fcc Ca (Fm-3m, No. 225), -3% biaxial strain in the (001) plane | LDA | electronic density of states near the Fermi level (within about 0.2 eV) 1.285 states/eV per atom | mean Fermi speed 3.335 10⁵ m/s | isotropically averaged Drude plasma energy 3.475 eV | Drude ħω_p (ab-plane component) 3.520 eV | free-carrier plasma energy in the c direction 3.383 eV | product of resistivity and electron mean free path, averaged over directions 13.25 10⁻¹⁶ Ω m²
PtCu3 (Pm-3m), +1.5% biaxial strain in the (111) plane, other dimensions held | PBEsol | electronic density of states near the Fermi level (within about 0.2 eV) 0.469 states/eV per atom | mean Fermi speed 5.147 10⁵ m/s | isotropically averaged Drude plasma energy 6.534 eV | Drude ħω_p (ab-plane component) 6.423 eV | free-carrier plasma energy in the c direction 6.749 eV | product of resistivity and electron mean free path, averaged over directions 8.893 10⁻¹⁶ Ω m²
rock-salt HfC (Fm-3m) | PBEsol | electronic density of states near the Fermi level (within about 0.2 eV) 0.141 states/eV per atom | Voigt–Reuss–Hill shear modulus 193.2 GPa | VRH Young's modulus 462.9 GPa | elastic stiffness c11 554.5 GPa | elastic stiffness c12 105.7 GPa | elastic stiffness c44 174.8 GPa [experimental value: shear modulus 186 GPa (average shear modulus), Young's modulus 480 GPa (ceramic), C11 500 GPa, C12 114 GPa (B1 NaCl, 298 K), C44 180 GPa (B1 NaCl, 298 K)]
Ru3Al (Fm-3m) | r2SCAN | electronic density of states near the Fermi level (within about 0.2 eV) 0.848 states/eV per atom | mean Fermi speed 2.613 10⁵ m/s | spin polarization P close to the Fermi level 50.68 % | max. atomic spin moment ms 1.617 Bohr magnetons
ordered Ti₀.₂₅Zr₀.₇₅N (P4/mmm, No. 123) | PBE | electronic density of states near the Fermi level (within about 0.2 eV) 0.379 states/eV per atom
Hf2MoC2N (I4mm) | LDA | electronic density of states near the Fermi level (within about 0.2 eV) 0.350 states/eV per atom
B2 RuGa, +2% biaxial strain in the (110) plane, other dimensions held | PBEsol | electronic density of states near the Fermi level (within about 0.2 eV) 0.948 states/eV per atom | mean Fermi speed 4.589 10⁵ m/s | isotropically averaged Drude plasma energy 7.348 eV | product of resistivity and electron mean free path, averaged over directions 5.772 10⁻¹⁶ Ω m² | elastic strain energy 16.44 meV/atom | mean in-plane stress (negative in compression) 9.289 GPa
Mo (Im-3m), +0.75% shear strain between [110] and [001] | PBEsol | electronic density of states near the Fermi level (within about 0.2 eV) 0.621 states/eV per atom | mean Fermi speed 8.055 10⁵ m/s | isotropically averaged Drude plasma energy 8.855 eV | product of resistivity and electron mean free path, averaged over directions 5.842 10⁻¹⁶ Ω m² | elastic strain energy 0.312 meV/atom | σ_shear 0.869 GPa [experimental value: Mo (Im-3m): product of resistivity and mean free path 6.2 10⁻¹⁶ Ω m² (film, 295 K, by Fuchs' model, Fuchs-Sondheimer fit of resistivity against thickness); unstrained Mo (Im-3m): plasma energy 7.2 eV (295 K, Drude fit)]